DFT results

Within HSEsol, Bi2RuTiO6 (space group R-3m) (at 6 GPa) is found to have a calculated minimum vertical band gap of 0.653 eV.
Within r2SCAN0, CdB2O4 (space group I4/m) (on the lattice of MgB2O4) is found to have a calculated minimum vertical band gap of 6.631 eV.
wolframite-type InNbO4 (+1.5% uniaxial strain along [010], other dimensions held) was studied in evGW@r2SCAN, where its calculated minimum vertical band gap equals 5.464 eV and its median optical transition energy equals 9.463 eV.
Within HSE06 hybrid DFT, NaAu2PO4 (space group I-42m) (remark: doubtful) is found to have a calculated minimum vertical band gap of 0.826 eV.
Within HSE06 hybrid DFT, LaWN3 (space group C2/m) is found to have a calculated minimum vertical band gap of 1.019 eV. When LaWN3 (R3c) is measured, the smallest direct gap is 2.2 eV (powder).
PbCd5S6 (space group P3m1) was studied in DFT-LDA, where its calculated minimum vertical band gap equals 1.016 eV.
Within evGW@r2SCAN, C10H12N2 (space group P21/c) (at 0.5 GPa) is found to have a calculated minimum vertical band gap of 6.928 eV.
Rb3TeO3F3 (space group R3) (on the lattice of Cs3TeO3F3) was studied in HSE06 hybrid DFT, where its calculated minimum vertical band gap equals 4.241 eV.
Y3Sc2GaN6 (space group Pmm2) was studied in HSE06 hybrid DFT, where its calculated minimum vertical band gap equals 1.366 eV.
Ga7AlAs2Sb6 (space group Pm) (+2.4% biaxial strain in the (001) plane, other dimensions held) was studied in HSE06 hybrid DFT, where its calculated minimum vertical band gap equals 0.155 eV.
Rb2Si2Se5 (space group C2/c) (-3.6% biaxial strain in the (001) plane) was studied in N12-SX, where its calculated minimum vertical band gap equals 3.566 eV.
MoO3 (space group Cc) was studied in TASK, where its calculated minimum vertical band gap equals 2.905 eV. Experiment gives MoO3 (orthorhombic alpha-MoO3, Pnma) a smallest direct gap of 3.2 eV (nanostructure, diffuse reflectance spectroscopy).
SrCuInS3 (space group Cmcm) (-1% uniaxial strain along [001]) was studied in r2SCAN meta-GGA, where its calculated minimum vertical band gap equals 0.843 eV.
Within AM05, cubic CaSiO3 perovskite (space group Pm-3m) (-2.25% biaxial strain in the (001) plane, other dimensions held) is found to have a calculated minimum vertical band gap of 5.563 eV.
BaTiS4 (space group C2/c) (+2% biaxial strain in the (100) plane) was studied in HSE06 hybrid DFT, where its calculated minimum vertical band gap equals 2.402 eV.
Within DFT-LDA, MgAgCl3 (space group P21/m) is found to have a calculated minimum vertical band gap of 2.599 eV.